Simulation summary

Calculations on CsRbAg2Br6 (space group I-4m2) with PBEsol yield an electronic DOS in a window of about ±0.4 eV centered on the Fermi energy of 0.257 states/eV per atom. With HSE06, we obtain for Ca4Ni4Si3Ge (space group R3) ((0001) biaxial strain, ε = +3%) a mean atomic volume of 19.9 Å³ per atom. Calculations on IrAl5 (space group P4/mmm) with LDA yield a theoretical band-gap energy of 0.00 eV. Calculations on Pd2PtCd2O8 (space group C2/m) with r²SCAN yield a formation energy per atom of -0.83 eV atom⁻¹. Calculations on potassium hexafluoropalladate(IV) (space group Fm-3m) with r²SCAN yield a mean atomic volume of 15.2 Å³ per atom. In the lab, K2PdF6 (P-3m1) shows a volume of 14.68 Å³/atom (diffraction). With MACE-MPA-0 (machine-learned potential), we obtain for Ti2Ru2CoCuAl2 (space group P-4m2) (ordered P-4m2 structure with 67% unlike-atom pairs) a total energy minus that of the P-4m2 configuration in which 100% of pairs are unlike of -11.14 meV atom⁻¹. With HSE06, we obtain for TiCrSb (space group Pnma) (remark: doubtful) a largest atomic spin magnetic moment of 3.440 μ_B. Calculations on silicon(IV) oxide (space group Fd-3m) with LDA yield a theoretical min. direct gap of 5.341 eV. In the lab, SiO2 (P42/mnm) shows an optical gap of 8.75 eV (single crystal, 290 K, optical absorption threshold).